{"formula": "rhombohedral KLiTa2O6", "sg": "R3", "xc": "GGA-PBE", "lattice constant a [Å]": 5.619, "lattice constant c [Å]": 14.06, "density [g/cm³]": 6.532, "mean distance to the nearest neighbour [Å]": 2.014, "shortest distance from O to its first shell of neighbours [Å]": 1.901, "longest distance from O to its first shell of neighbours [Å]": 2.127}
{"formula": "trigonal GaAl2N3", "sg": "P3m1", "case": "+1% (0001) biaxial strain", "xc": "optB88-vdW", "computed smallest direct gap [eV]": 3.088, "experiment": "GaAl2N3 (alloy, P63mc): band gap 4.87 eV (film, optical transmittance and reflectance)"}
{"formula": "trigonal zinc silicon nitride", "sg": "P3m1", "xc": "HSE", "computed smallest direct gap [eV]": 1.844}
{"formula": "Cu3In2AlO6", "sg": "C2/m", "case": "at 6 GPa", "xc": "AM05", "volume [Å³/atom]": 12.1}
{"formula": "trigonal SnReS3Se", "sg": "P3m1", "case": "-0.75% (0001) biaxial strain", "xc": "PBE+D3(BJ)", "lattice constant a [Å]": 3.420, "lattice constant c [Å]": 23.77, "density [g/cm³]": 6.623, "mean distance to the nearest neighbour [Å]": 2.512, "shortest distance from S to its first shell of neighbours [Å]": 2.409, "longest distance from S to its first shell of neighbours [Å]": 2.579}
{"formula": "cubic HfAl2", "sg": "Fd-3m", "xc": "PET-OMat-S (machine-learned potential)", "shear modulus (Hill average) [GPa]": 84.29, "Young's modulus (Hill average) [GPa]": 204.7, "elastic constant C11 [GPa]": 245.8, "elastic constant C12 [GPa]": 56.14, "elastic constant C44 [GPa]": 77.90, "Poisson's ratio (Hill average)": 0.214}
{"formula": "monoclinic HfZr2O6", "sg": "C2", "case": "uniaxial [100] strain of +2.4%, laterally clamped", "xc": "GGA-PBEsol", "computed band gap [eV]": 4.61}
{"formula": "TaNb2VN4", "sg": "R3m", "xc": "PET-MAD-S 1.6 (machine-learned potential)", "formation energy [eV/atom]": -1.14}
{"formula": "hexagonal Cs2HfPCl", "sg": "P-6m2", "xc": "DFT-LDA", "computed band gap [eV]": 0.00}
{"formula": "monoclinic ordered Sn0.5Ge0.5Se2", "sg": "P2/m", "xc": "DFT-LDA", "remark": "doubtful", "density of states within about 0.2 eV of the Fermi level [states/eV per atom]": 0.159}
{"formula": "monoclinic ordered SnSe0.5Te0.5", "sg": "Cm", "case": "uniaxial strain ε = -1.5% along [001]", "xc": "rSCAN", "volume [Å³/atom]": 30.6}
{"formula": "Bi2SSeTe", "case": "freestanding sheet", "xc": "LAK", "remark": "doubtful", "electron affinity [eV]": 5.00}